Computed values

crystal  space group  system  theory  remark  result  observed
LuBiC3N6  R3, No. 146  -  PBEsol  -  volume 16.3 Å³ per atom  -
lithium ruthenium oxide (LiRuO3)  R-3, No. 148  -  r²SCAN  -  density 4.925 g/cm³; mean distance to the nearest neighbour 1.963 Å; lattice constant a 5.162 Å; lattice constant c 13.68 Å; mean distance from the Li site to its 6 nearest neighbours 2.201 Å  -
Sc2TaCo intermetallic  Imm2, No. 44  -  r²SCAN  -  density of states within about 0.2 eV of the Fermi level 0.718 states/eV per atom; mean Fermi velocity 3.051 10⁵ m/s  -
Pd2CoSn intermetallic  F-43m, No. 216  -  SevenNet-0 (machine-learned potential)  -  elastic constant C11 135.5 GPa; elastic constant C12 164.6 GPa; elastic constant C44 31.34 GPa  -
δ-AuSn  P63/mmc  -  r²SCAN  -  elastic Debye temperature 167.2 K  -
BaTeSe2  P4mm, No. 99  -  LDA  -  volume 29.5 Å³ per atom  -
Ti2Nb3Ru5  P4/mmm  +1.5% shear strain between [001] and [110]  AM05  -  density of states within about 0.2 eV of the Fermi level 0.929 states/eV per atom  -
Nb3S4Se2  P3m1, No. 156  -  r2SCAN+D3(BJ)  -  density 5.005 g/cm³; mean distance to the nearest neighbour 2.513 Å; lattice constant a 3.371 Å; mean distance from the Nb site to its 6 nearest neighbours 2.513 Å  -
MoSeTe  P3m1, No. 156  in the MnSeTe lattice  PBEsol+SOC  -  density of states within about 0.2 eV of the Fermi level 0.632 states/eV per atom  -
C12H14Ru  P2_12_12_1, No. 19  under 1.5 GPa pressure  r2SCAN+D3(BJ)  doubtful: two programs disagree under rVV10  change in volume -8.349 %  -
zinc indium gallium germanide (Zn2In2GaGe)  P-1, No. 2  P-1 ordering, 67% unlike pairs  LDA  -  density of states within about 0.4 eV of the Fermi level 0.362 states/eV per atom  -
barium strontium rhodium oxide (Ba3SrRh2O9)  P-3m1, No. 164  -  PBEsol+DMFT  -  largest lasting moment of a d shell in the paramagnet 1.167 μB; largest instantaneous moment of a d shell 1.788 μB  -
CS2  P42/mnm  +2.25% biaxial strain in the (001) plane, other dimensions held  PET-OMAD-S+D3(BJ) (machine-learned potential)  doubtful: it relaxed to a cell whose proportions differ from the given one's by over 8%  energy relative to the unstrained cell 1.493 meV/atom; mean in-plane stress, positive in tension 0.342 GPa  -
FePdNi intermetallic  Ama2, No. 40  -  PET-OMat-S (machine-learned potential)  -  shear modulus (Hill average) 44.21 GPa; Young's modulus (Hill average) 121.4 GPa; energy relative to the Amm2 structure 7.63 meV/atom; Poisson's ratio (Hill average) 0.373; longitudinal speed of sound in a polycrystal 4.789 km/s; transverse speed of sound in a polycrystal 2.156 km/s  -
ZrRuSi  P-62m  -  PBEsol  -  volume 15.6 Å³ per atom  volume = 15.78 Å³/atom (diffraction)
LaCr12  I4/mmm  -  r²SCAN  doubtful: a missing or small moment may come from starting with too little spin, or none  formation energy 0.56 eV per atom  -
BaVAs2O8  C2/m, No. 12  under biaxial strain of -0.5% in the (001) plane  PBEsol  -  calculated band gap 0.00 eV  -
Mn2Li3Au3 intermetallic  Pmmm, No. 47  -  PBEsol  not the ground state; without LO-TO splitting  highest zone-center phonon 415 cm⁻¹  -
CdHg3MgSe5  C2221  -  r²SCAN  -  calculated band gap 0.34 eV  -
rubidium aluminum fluoride (Rb3AlF6)  I4/m, No. 87  -  HSE06  -  electron effective mass 0.50 electron masses  -
MgRh4Al3 intermetallic  Cmmm, No. 65  under biaxial strain of +1.5% in the (001) plane  PBEsol  -  volume 13.7 Å³ per atom  -
V2WO8  P1  -  rMGGAC  -  median energy of the optical transitions 5.495 eV  -
Mo3Si5C8  P3m1, No. 156  -  PBEsol  -  volume 11.2 Å³ per atom  -
C6H5NO3  P2_1/m, No. 11  under 1 GPa pressure  r2SCAN+D3(BJ)  -  electron effective mass 1.95 electron masses  -
calcium hafnium oxide (Ca2HfO4)  I4/mmm, No. 139  -  PBEsol  without LO-TO splitting  highest zone-center phonon 671 cm⁻¹  -
vanadium oxide (V2O5)  Pbam, No. 55  -  PBEsol  doubtful: it relaxed to a cell whose proportions differ from the given one's by over 8%  volume 13.9 Å³ per atom  V2O5 (Pmmn): volume = 12.65 Å³/atom (diffraction)
Mo5Re intermetallic  C2/m, No. 12  -  MACE-MPA-0 (machine-learned potential)  -  shear modulus (Hill average) 111.2 GPa; Young's modulus (Hill average) 297.9 GPa; Poisson's ratio (Hill average) 0.340; longitudinal speed of sound in a polycrystal 6.215 km/s; transverse speed of sound in a polycrystal 3.059 km/s; elastic Debye temperature 410.0 K  -
C6NH6Br3  P2_1/m, No. 11  under biaxial strain of -3% in the (001) plane  rev-vdW-DF2  doubtful  electron effective mass 2.90 electron masses  -
C14H8S2  P2_1/c, No. 14  in the C14H8Se2 lattice  HSE06+D3(BJ)  doubtful  hole mass (harmonic mean over directions) 2.960 m_e  -
CuAsN2  C2  -  r²SCAN  -  density of states within about 0.4 eV of the Fermi level 0.422 states/eV per atom; energy relative to the I-42d order 138.7 meV/atom  -
BeCu2GeS4  I-4, No. 82  under biaxial strain of -1% in the (001) plane  PET-OMat-S+D3(BJ) (machine-learned potential)  -  energy relative to the unstrained cell 1.244 meV/atom; mean in-plane stress, positive in tension -1.201 GPa  -
MnFe3Ni12 intermetallic  P4/mmm, No. 123  +0.5% axial strain in the [110] direction  PBEsol  -  volume 10.7 Å³ per atom  -